compound & space group & system & functional & theoretical largest E$_{g}$ near the Fermi energy [eV] & theoretical electronic gap between occupied and empty levels [eV] & experiment \\
\hline
ordered GeS$_{0.25}$Se$_{0.75}$ & P2$_{1}$ & phosphorus on the sulfur site (PS), site fraction 1/4 & AK13 & 1.262 & 0.000 & GeS0.25Se0.75 (alloy, Pnma): band gap 1.27 eV (nanostructure, diffuse reflectance) \\